PBEsol run on Sc3Ge2 (R-3), neutral Sc vacancy (13-fold site), 30-atom cell, Sc-rich finished: energy of formation = 2.8 eV
PBEsol run on Nb6CN2 (P-31m), (10-10) surface, 13.8 Å film finished: D(E) averaged from about 0.2 eV below to about 0.2 eV above EF = 0.609 states/eV per atom
r2SCAN run on AgBaInP2 (C2/m, no. 12), Va(P)^0 (3-fold site), 30-atom supercell, elemental reference states (remark: doubtful) finished: energy of formation = 1.4 eV
r²SCAN+SOC run on (010) Mo3Nb2W surface (Cmmm, no. 65), 6.7 Å slab finished: surface formation energy = 3.1 J/m2
AM05 run on BaFe4Sb12 (Im-3) finished: D(E) averaged from about 0.4 eV below to about 0.4 eV above EF = 0.757 states/eV per atom, degree of spin polarisation around EF = -51.58 %, largest on-site spin moment = 0.576 Bohr magnetons
PET-MAD-S 1.6 (machine-learned potential) run on MoNbO4 (I-4m2, no. 119), Mo(Nb)^0, 30-atom supercell, elemental reference states finished: energy of formation = 2.4 eV
PBEsol run on (11-20) C2Hf4SeSn surface (P-6m2, no. 187), 8.4 Å slab finished: D(E) averaged from about 0.2 eV below to about 0.2 eV above EF = 0.455 states/eV per atom
LDA run on CdO6TeTi (P312, no. 149), O(i)^0, 27-atom supercell, elemental reference states (remark: doubtful: it includes the strain energy of another functional's geometry) finished: energy of formation = 1.1 eV
PET-MAD-S 1.6+D3(BJ) (machine-learned potential) run on γ-H4NBr (P4/nmm) finished: volume = 11 Å3/atom [measured: volume = 11.70 Å³/atom (diffraction)]
LDA run on CdIn2SnO6 (R3), Pb substituting for In (site 1 of 2), 1 in 6 (remark: doubtful: it includes the strain energy of another functional's geometry) finished: substitution energy E_sub = 2.2 eV
PBEsol run on RhAl2Cu2 (P4/m) finished: D(E) averaged from about 0.4 eV below to about 0.4 eV above EF = 0.372 states/eV per atom
HSE06 run on K2CdGeSe4 (I-42m), (100) surface, 7.9 Å film finished: calculated min. direct gap = 3.224 eV
TM run on MnNi5P (P4/mmm), neutral P-on-Mn antisite, 28-atom cell finished: D(E) averaged from about 0.4 eV below to about 0.4 eV above EF = 0.562 states/eV per atom, degree of spin polarisation around EF = 18.89 %, net magnetic moment of the simulation cell (spin only) = 13.92 Bohr magnetons, largest on-site spin moment = 3.643 Bohr magnetons
HSE06 run on GdHg (Pm-3m), (110) surface, 13.1 Å film finished: work function = 3.5 eV
HSE06 run on AuNiBi2 (P-3m1), neutral Bi-on-Ni antisite, 36-atom cell finished: D(E) averaged from about 0.4 eV below to about 0.4 eV above EF = 0.352 states/eV per atom
HSE06 run on AsBiSc4Se2 (P2/m, no. 10), Va(Se)^0 (site 2 of 2), 32-atom host supercell finished: D(E) averaged from about 0.4 eV below to about 0.4 eV above EF = 0.387 states/eV per atom